HfTa5C6 [P-3m1, trigonal] (uniaxial strain ∥ [0001]: -2.4%) was studied in PBEsol, where its DOS within ~0.4 eV of EF equals 0.292 states/eV per atom, its energy difference ΔE with respect to the unstrained lattice equals 10.20 meV atom⁻¹ and its applied uniaxial stress (σ > 0 for tension) equals -11.91 GPa.
Within PBE+D3, GaAlAsSb [Pmm2] (-2.25% uniaxial strain along [100]) (remark: doubtful: the gap is so narrow that the bands may be crossed or inverted) is found to have a calculated lowest direct band-gap energy E_dir of 0.290 eV.
Within GFN1-xTB (tight binding), SiGe [Cm] (+0.8% biaxial strain in the (010) plane) is found to have an energy difference ΔE with respect to the unstrained lattice of 1.381 meV atom⁻¹ and an average in-plane stress (tensile positive) of 1.185 GPa.
Within PET-OMAD-S (machine-learned potential), B2 TiRu [Pm-3m, cubic] is found to have a mean atomic volume of 14.1 Å^3/atom. When it is measured, the volume is 14.42 Å³/atom (diffraction).
Li4MnCo3O8 [R-3m, rhombohedral] ((0001)-plane biaxial strain: -3%, cell clamped out of plane) was studied in PBEsol (remark: doubtful: the average over energy may be far from the value at the Fermi level itself, and can even change the other way), where its spin polarisation near the Fermi level equals -67.25 %.
Within PBEsol, Nb8C3N5 [Amm2] (+0.75% uniaxial strain along [010]) is found to have a DOS within ~0.4 eV of EF of 0.422 states/eV per atom, an energy difference ΔE with respect to the unstrained lattice of 1.367 meV atom⁻¹ and an applied uniaxial stress (σ > 0 for tension) of 5.658 GPa.
Within PBEsol, LiBiSe3 [R-3c] is found to have a formation energy from the elements of -0.29 eV atom⁻¹.
LuPdIn [P-62m] (+1% biaxial strain in the (0001) plane) was studied in PBE, where its DOS within ~0.2 eV of EF equals 0.632 states/eV per atom.
A sheet of Zn2SnBr6 was studied in PBE, where its mean nearest-neighbor separation equals 2.672 Å, its vertical distance between the top and bottom atoms equals 3.242 Å, its unit cell dimension a equals 3.944 Å, its b-axis lattice constant equals 21.08 Å and its average distance from the Zn site to its 6 nearest neighbors equals 2.669 Å.
A sheet of VWSe4 (both in-plane lattice constants changed by +2%) was studied in PBEsol, where its mean nearest-neighbor separation equals 2.495 Å, its vertical distance between the top and bottom atoms equals 3.216 Å, its shortest bond length from Se to its first coordination sphere equals 2.478 Å and its longest Se–X distance (X = first-shell neighbor) equals 2.531 Å.
Within PBEsol, CdVBi2 [R-3m] is found to have a mean atomic volume of 24.0 Å^3/atom.
NbCo [Pm-3m, cubic] (uniaxial strain ∥ [111]: +0.5%) was studied in PBEsol, where its mean atomic volume equals 14.0 Å^3/atom.
Within PBE+D3(BJ), ordered In0.5Ga0.5S [P-3m1, trigonal] is found to have a directionally averaged hole effective mass (harmonic mean) of 0.320 m_0, a VRH shear modulus G of 18.39 GPa, a Young's modulus (Voigt–Reuss–Hill average) of 46.15 GPa, an elastic stiffness constant C11 of 87.90 GPa and an elastic stiffness constant C12 of 26.16 GPa.
CdFe2TiO6 [R3, rhombohedral] was studied in PBE+U, where its formation energy from the elements equals -2.16 eV atom⁻¹.
Within MS2, GeTiO3 [R-3] (-1% biaxial strain in the (0001) plane) is found to have a directionally averaged hole effective mass (harmonic mean) of 0.597 m_0.
Within LDA, TaTi2VSi4 [Pmm2, orthorhombic] (remark: doubtful: the k-mesh, or the interpolation on it, may be too coarse) is found to have a DOS within ~0.2 eV of EF of 0.594 states/eV per atom.